Calculations on rock-salt MgO with DFT-r2SCAN yield a calculated direct gap E_g^dir of 5.69 eV. As measured, it has a band gap of 7.5 eV (rocksalt, direct).

With r²SCAN+rVV10, we obtain for rhombohedral Ba7KSb3Te3 (R3, No. 146) a B_0 of 29 GPa.

With DFT-r2SCAN, we obtain for hexagonal Hf2NaN3 (P63/mmc, No. 194) a ΔE_f of -1.66 eV/atom.

With DFT-r2SCAN, we obtain for orthorhombic RuNi2Ta (Ama2, No. 40) a ΔE_f of -0.30 eV/atom.

Calculations on tetragonal Th2KO2(001) surface (I4/mmm, No. 139) with r²SCAN+rVV10 yield a surface formation energy of 0.37 J m⁻².

Calculations on hexagonal Mo6Ta3CsSi18N36 (P-6m2, No. 187) with DFT-r2SCAN yield a density of 4.36 g/cm³, a formation energy ΔE_cp relative to the most competing phases of 10 meV/atom, a cohesive energy per atom of 6.07 eV/atom and a D(E_F) of 0.12 per eV per atom.

Calculations on a Cu(i) center in rhombohedral ZrInSc7Mg2Te14Se2 (R3m, No. 160) with DFT-r2SCAN (remark: in a cell of 27 atoms) yield a relaxation volume Ω_rel of an interstitial copper atom of -2.3 Å³.

With DFT-r2SCAN, we obtain for rhombohedral ZrSc2C (R-3m, No. 166) a shear modulus of 31 GPa and a tensile modulus of 82 GPa.

With the study of doping limits (r²SCAN, against HSE06's band edges), we obtain for Mg2ZnO3 (P-3m1) a CBM energy minus n-type Fermi-level pinning energy of 1.02 eV and a Fermi-level limit for hole doping, measured upward from the top of the valence band of 0.54 eV.

With DFT-r2SCAN, we obtain for orthorhombic Sc2Pt3Te3 (Imm2, No. 44) an average volume per atom of 23.8 Å³/atom.

Calculations on orthorhombic Ge7Si3O20 (Cmmm, No. 65) with DFT-r2SCAN yield a ΔE_f of -2.12 eV/atom.

Calculations on TaSe3 (P21/m) with r²SCAN+rVV10 yield a B_0 of 46 GPa.

Calculations on tetragonal Cu4LaKO8 (I-4m2, No. 119) with DFT-HSE06 yield a ΔE_f of -1.15 eV/atom.

Calculations on CaTh(PO4)2 (P21) with DFT-r2SCAN yield a net magnetization of 0.00 μB/atom.

With DFT-r2SCAN, we obtain for beta-GaAgO2 a B_0 of 113 GPa. As measured, GaAgO2 (delafossite, R-3m) has a bulk modulus of 172 GPa (powder, high-pressure X-ray diffraction).

Calculations on tetragonal Al2ZnS4 (I-4, No. 82) with DFT-r2SCAN yield a net magnetization of 0.00 μB/atom.

Calculations on orthorhombic HfCu2AgLiTe2S2 (Cmm2, No. 35) with DFT-r2SCAN yield a density of 5.74 g/cm³, a formation energy ΔE_cp relative to the most competing phases of 115 meV/atom and a cohesive energy per atom of 3.97 eV/atom.

With DFT-r2SCAN, we obtain for tetragonal TaZrBaNaO6 (P4/nmm, No. 129) a density of 6.42 g/cm³, a formation energy ΔE_cp relative to the most competing phases of 12 meV/atom and a cohesive energy per atom of 6.62 eV/atom.

With DFT-HSE06, we obtain for cubic IrAsTe (P213, No. 198) a calculated direct gap E_g^dir of 2.00 eV.

Calculations on cubic IrTaSi (F-43m, No. 216) with DFT-r2SCAN yield a ΔE_f of -0.84 eV/atom.

With DFT-r2SCAN, we obtain for cubic Ga2BeO4 (Fd-3m, No. 227) an average volume per atom of 9.0 Å³/atom.

With DFT-r2SCAN, we obtain for orthorhombic WNiSr4O8 (Cmmm, No. 65) a net magnetization of 0.00 μB/atom.

Calculations on Ag16PbMg7Ge8Se32 (P1) with HSEsol yield a net magnetization of 0.00 μB/atom.

With r²SCAN+U, we obtain for triclinic NaLiCa2Mn2V4P6O24 (P1, No. 1) a ΔE_f of -2.63 eV/atom.

Calculations on Ga(OH)2F (P21/c) with DFT-HSE06 yield a calculated electronic band gap of 6.11 eV.

Calculations on BaHfS3 (Pnma) with DFT-r2SCAN yield a r2SCAN-calculated ε_inf of 7.69.

Calculations on orthorhombic PdSe2 (Pbca) with r²SCAN+rVV10 yield an energy of exfoliation of 26.6 meV Å⁻² and an exfoliation energy E_exf (dispersion term omitted) of 9.4 meV Å⁻².

Calculations on HfZr2Pd2 (P4/nmm) with DFT-r2SCAN yield a B_0 of 135 GPa.

With DFT-r2SCAN, we obtain for Magnéli phase Ti8O15 a shear modulus of 99 GPa and a tensile modulus of 255 GPa.

Calculations on trigonal Ir2LaO6 (P-31m, No. 162) with DFT-r2SCAN yield a shear modulus of 43 GPa and a tensile modulus of 119 GPa.

Calculations on orthorhombic FeZrSi (Pnma, No. 62) with DFT-r2SCAN yield a density of 6.30 g/cm³, a formation energy ΔE_cp relative to the most competing phases of -37 meV/atom, a cohesive energy per atom of 5.71 eV/atom and a D(E_F) of 0.25 per eV per atom.

With DFT-r2SCAN, we obtain for triclinic ThLa22SrOTe47 (P1, No. 1) a net magnetization of 0.00 μB/atom.